Computed values

crystal; space group; case; functional; remark; result; experiment
monoclinic Tl3AlGa2S3Se3; Cm; -; hybrid DFT (HSE06); -; calculated band gap 0.93 eV; -
Sn2Ge2SeTe3; Pm; -0.5% biaxial strain in the (001) plane; r²SCAN+rVV10; doubtful: two programs disagree under rev-vdW-DF2; lattice constant a 4.664 Å; -
orthorhombic Ba4Ti3O10; Cmce; at 6 GPa; DFT (r2SCAN); -; "lattice constant a 5.596 Å; lattice constant b 5.596 Å; lattice constant c 28.92 Å; density 6.255 g/cm³; mean distance to the nearest neighbour 2.144 Å; shortest distance from Ba to its first shell of neighbours 2.681 Å"; -
rhombohedral CdZnS2; R3m; -; DFT-PBEsol; -; calculated smallest direct gap 1.260 eV; -
hexagonal TaWCo6; P-6m2; -; DFT-PBEsol; -; volume 11.4 Å³/atom; -
hexagonal V4C3Si; P63/mmc; -; DFT (r2SCAN); -; lowest optical phonon at the zone centre (negative if imaginary) 77.03 cm⁻¹; -
anatase TiO2; I41/amd; at 2 GPa; DFT-PBEsol; -; change in volume -1.092 %; -
1T-HfS2; P-3m1; +1.5% shear strain between [1-100] and [0001]; DFT (LDA); -; "energy relative to the unstrained cell 0.178 meV/atom; shear stress 0.183 GPa"; -
orthorhombic lead zirconate (PbZrO3); Amm2; -; hybrid DFT (HSE06); -; calculated smallest direct gap 3.982 eV; -
L11 NiCu; R-3m; -2.4% [1-100] uniaxial strain; DFT (LDA); doubtful; "density of states within about 0.2 eV of the Fermi level 0.784 states/eV per atom; uniaxial stress, positive in tension -6.149 GPa"; -
SnO2; P3221; on the lattice of TiO2; DFT-PBE; -; bulk modulus 13 GPa; unstrained SnO2 (rutile, P42/mnm): bulk modulus = 218 GPa (K' fixed at 7)
hexagonal lithium bromide (LiBr); P63/mmc; -; PET-OMAD-S (machine-learned potential); -; volume 19.7 Å³/atom; LiBr (Fm-3m): volume = 20.81 Å³/atom (diffraction)
trigonal Li2RhAlO4; P-3m1; -; MACE-MPA-0 (machine-learned potential); -; lowest optical phonon at the zone centre (negative if imaginary) -190.5 cm⁻¹; -
rhombohedral PbSnP2; R3m; biaxial ε∥ = +3%, (0001) plane; HSE06@PBE; doubtful: the step to a band edge, which was taken from another method's bands, may not hold here; calculated smallest direct gap 0.649 eV; -
10H-SiC; P3m1; +2.4% biaxial strain in the (0001) plane; DFT-PBEsol; -; "lattice constant a 3.152 Å; lattice constant c 25.06 Å; density 3.087 g/cm³; mean distance to the nearest neighbour 1.895 Å; shortest distance from C to its first shell of neighbours 1.892 Å; longest distance from C to its first shell of neighbours 1.921 Å"; "unstrained SiC (10H, P3m1): a = 3.08, c = 25.18 Å; unstrained SiC (phase not stated): density = 3.21 g/cm³ (pore-free)"
Sn3SSe5; -; sheet, +1% biaxial strain in its plane; DFT-PBEsol; doubtful; ionization energy 6.05 eV; -